DFT results

evGW0@r2SCAN run on CaTiO3 (R3c) finished: theoretical VBM–CBM gap = 5.04 eV [measured: CaTiO3 (perovskite): band gap = 3.5 eV (approximate value)]
hybrid DFT (HSE06) run on BaPtP (P-6m2) finished: theoretical VBM–CBM gap = 0.00 eV [measured: BaPtP (P213): band gap = 0 eV (a metal, no gap)]
OFR2 run on HfSe3 (P2_1/m), ε_[010] = -1.5%, uniaxial finished: theoretical VBM–CBM gap = 0.27 eV [measured: unstrained HfSe3 (P21/m): band gap = 1.02 eV]
hybrid DFT (HSE06) run on MgIr3 (Imm2), (001) biaxial strain, ε∥ = -2.25%, ε⊥ = 0 finished: theoretical VBM–CBM gap = 0.00 eV
HLE17 run on ordered InSe0.75S0.25 (R3m), P = 1 GPa finished: theoretical VBM–CBM gap = 0.95 eV
hybrid DFT (HSE06) run on W3P (Pm-3n) finished: theoretical VBM–CBM gap = 0.00 eV [measured: W3P (I-4): band gap = 0 eV (a metal, no gap)]
hybrid DFT (HSE06) run on Cu2InAlOSe3 (P1) finished: theoretical VBM–CBM gap = 0.96 eV
HISS run on MnRh2Al3 (P4/mmm), -0.75% (001) biaxial strain finished: theoretical VBM–CBM gap = 0.00 eV
HISS run on Sc2PdAg (Immm) finished: theoretical VBM–CBM gap = 0.00 eV
hybrid DFT (HSE06) run on Au4Si (I-42m), ε_[110] = -3%, uniaxial finished: theoretical VBM–CBM gap = 0.00 eV
rVV10 run on Lu2N (R-3m) finished: theoretical VBM–CBM gap = 0.00 eV
hybrid DFT (HSE06) run on C49 ZrSi2, ε_[100] = -1.5%, uniaxial finished: theoretical VBM–CBM gap = 0.00 eV [measured: unstrained ZrSi2 (Cmcm): band gap = 0 eV (metallic, no gap)]
DFT (PBEsol) run on Sc4BiAs2Te (Cmmm) finished: theoretical VBM–CBM gap = 0.00 eV
RS-DDH run on Mg4GeSiO8 (P3m1) finished: theoretical VBM–CBM gap = 7.59 eV
hybrid DFT (HSE06) run on CsRbThPbS4 (P2/m) finished: theoretical VBM–CBM gap = 2.63 eV
DFT (PBEsol) run on PtS (P4_2/mmc) finished: theoretical VBM–CBM gap = 0.43 eV [measured: band gap = 0.64 eV (thermal gap)]
WC run on BaNi2Cd (R-3m), in the BaRh2Cd lattice finished: theoretical VBM–CBM gap = 0.00 eV
GW (G0W0 from HSE06) run on B4CO4 (I-4) finished: theoretical VBM–CBM gap = 8.25 eV
LAK run on TiCuAg (I4mm) finished: theoretical VBM–CBM gap = 0.00 eV
DD-RSH-CAM run on LiNO2 (Imm2) finished: theoretical VBM–CBM gap = 6.71 eV
WC run on HfNiCu (I4mm) finished: theoretical VBM–CBM gap = 0.00 eV
DFT (PBEsol) run on MnCo5Ni2 (I4/mmm), in the MnCo5Pt2 lattice finished: theoretical VBM–CBM gap = 0.00 eV
PBEsol+D3(BJ) run on CuHgInS3 (P1) finished: theoretical VBM–CBM gap = 0.00 eV
hybrid DFT (HSE06) run on Ba5Sb2OTe (P4/mmm) finished: theoretical VBM–CBM gap = 1.10 eV